Cs2PdCd6 (P-3m1) by r2SCAN -> magnetization M 0.00 μB/atom
Rh2Ba (P4_332, No. 212) by r2SCAN -> magnetization M 0.00 μB/atom
RhLaAs (P4/nmm, No. 129) by r²SCAN+rVV10 -> magnetization M 0.31 μB/atom
Pb2BF6Cl (Cm, No. 8) by HSE06+D3 -> magnetization M 0.00 μB/atom
Zn3P2O8 (P1, No. 1) by r²SCAN+rVV10 -> magnetization M 0.00 μB/atom
Rb2CaH4 (I4/mmm) by r2SCAN -> magnetization M 0.00 μB/atom
DyNa3Cl6 (P-31c, No. 163) by r²SCAN+rVV10 (remark: 4f moments left out) -> magnetization M 0.00 μB/atom
VZrSi (P4/nmm, No. 129) by r2SCAN (remark: the magnetic order is undecided) -> magnetization M 0.00 μB/atom
PbPt2Yb (Pmma, No. 51) by r²SCAN+rVV10 (remark: the magnetic order is undecided) -> magnetization M 0.00 μB/atom
KBaCa2Sb2F (P4/nmm) by r2SCAN -> magnetization M 0.00 μB/atom
Au2Sr (Imma, No. 74) by PBE -> magnetization M 0.00 μB/atom
full-Heusler TiCo2Si by r2SCAN -> magnetization M 0.50 μB/atom [lab value: saturation moment per atom 0.49 μB (L2_1 Heusler, 5 K, SQUID magnetometry)]
Sn2CuNb4Si (I4/mcm, No. 140) by r2SCAN -> magnetization M 0.00 μB/atom
K3BO3 (P2_1/c, No. 14) by r²SCAN+rVV10 -> magnetization M 0.00 μB/atom
C15 Mo2Hf by PBE -> magnetization M 0.00 μB/atom
Ru4Ta5Y (P4/mmm, No. 123) by r2SCAN (remark: the magnetic order is undecided) -> magnetization M 0.10 μB/atom
AlGeSe (P-3m1, No. 164) by r²SCAN+D4 -> magnetization M 0.00 μB/atom
diamond cubic Sn by PBE -> magnetization M 0.00 μB/atom
SnHgCl6 (P312, No. 149) by r²SCAN+rVV10 -> magnetization M 0.00 μB/atom
Ni2TbP2 (I4/mmm, No. 139) by r2SCAN (remark: 4f moments left out) -> magnetization M 0.00 μB/atom
GaScRa2O5 (P-6m2, No. 187) by r2SCAN -> magnetization M 0.00 μB/atom
AgIrLa2 (Fm-3m, No. 225) by PBE -> magnetization M 0.00 μB/atom
BiPd2Li (Fm-3m, No. 225) by r2SCAN -> magnetization M 0.00 μB/atom
PaLuO4 (I4_1/amd, No. 141) by r2SCAN -> magnetization M 0.00 μB/atom